Compound & Symmetry & System & Functional & Remark & Result & measured \\
\hline
cadmium carbodiimide & I-42d & (100)-plane biaxial strain: -1.5% & PET-OMAD-S+D3(BJ) (machine-learned potential) & - & volume per atom 16 Å³/atom & unstrained CdCN2 (R-3m): volume 13.10 Å³/atom (diffraction) \\
tin monotelluride & R-3m & using the PtTe cell parameters & r2SCAN+rVV10 & without LO-TO splitting & highest Γ-point phonon frequency 202 cm-1 & - \\
CrIr$_{5}$ & Cmmm & - & SOGGA & - & magnetization M 0.1 μB per atom & - \\
GeSi$_{2}$ & P-3m1 & external pressure of 2 GPa & GGA-PBEsol & - & computed direct band gap 1.223 eV & - \\
full-Heusler HfPd$_{2}$Sn & - & - & TPSS & - & volume per atom 18 Å³/atom & - \\
Ga5P4Sb & Imm2 & +0.5% biaxial strain in the (100) plane & HSE06 hybrid DFT & - & a-axis lattice constant 3.944 Å; b-axis lattice constant 19.90 Å; cell parameter along the c axis 5.619 Å; density 4.476 g/cc; average nearest-neighbor distance 2.399 Å; minimum distance from Sb to its nearest neighbors 2.570 Å & - \\
CdPb$_{3}$Se$_{2}$STe & Cm & - & HSE06 hybrid DFT & - & computed direct band gap 2.057 eV & - \\
ReMn2Ga & Fm-3m & - & HSE12 & doubtful: the cells may be in different spin or electronic states, so their differences needn't come from the stated change; without LO-TO splitting & highest Γ-point phonon frequency 342 cm-1 & - \\
HfIrCoAl & F-43m & - & DFT-LDA & doubtful: the smearing may have much effect on the result & magnetization M 0.1 μB per atom & - \\
FeRh$_{4}$ & I4/m & - & SOGGA & not the ground state & volume per atom 13 Å³/atom & - \\
W$_{3}$MoSe$_{8}$ & P-6m2 & (0001)-plane biaxial strain: -2.4% & rVV10 & - & computed VBM–CBM gap 0.9 eV & - \\
TaNiSi & P-62m & - & GGA-PBEsol & - & formation energy -0.7 eV per atom & - \\
Co$_{2}$PdSi$_{2}$ & P4/mbm & - & HSE06 hybrid DFT & - & volume per atom 11 Å³/atom & - \\
wurtzite-stannite Ag$_{2}$ZnSiS$_{4}$ & - & - & B1WC & - & computed VBM–CBM gap 2.5 eV & Ag2ZnSiS4 (Pc): optical gap 3.28 eV \\
MgIr$_{3}$ & Imm2 & (001)-plane biaxial strain: -1.5% & GGA-PBEsol & without LO-TO splitting & highest Γ-point phonon frequency 367 cm-1 & - \\
Rh2O3(II)-type gallia & - & -2% [001] uniaxial strain & evGW0@PBEsol & - & computed VBM–CBM gap 4.5 eV & unstrained Ga2O3 (β, monoclinic): band gap 4.8 eV (approximate) \\
AgCu$_{2}$Al & Ama2 & - & GGA-PBEsol & - & room-temperature resistivity 6 μΩ-cm & - \\
Ti2SSe3 & Pm & - & r2SCAN+D3(BJ) & - & computed VBM–CBM gap 0.0 eV & - \\
Hg$_{2}$Ag$_{3}$ & C2/m & - & GGA-PBEsol & - & θ$_{D}$ from the mean sound velocity 175.0 K & - \\
K2BiF6 & P-3m1 & - & AM05 & - & volume per atom 17 Å³/atom & - \\
InTi$_{3}$Ag$_{2}$ & P4/mmm & - & PBEsol+DMFT & - & maximum dynamically screened moment of a d shell in the paramagnetic state 0.592 μB; largest instantaneous d-shell moment m$_{inst}$ 1.781 μB; quasiparticle mass enhancement 1.518 & - \\
NbV2Zn3 & C2/m & - & PET-OMAD-S (machine-learned potential) & without LO-TO splitting & highest Γ-point phonon frequency 273 cm-1 & - \\
tetragonal yttrium disilicide & - & (110)-plane biaxial strain: +3% & r2SCAN meta-GGA & - & computed VBM–CBM gap 0.0 eV & unstrained YSi2 (phase not stated): band gap 0 eV (metallic, no gap) \\
zinc-blende nickel mononitride & - & - & DFT-LDA & - & computed VBM–CBM gap 0.0 eV & - \\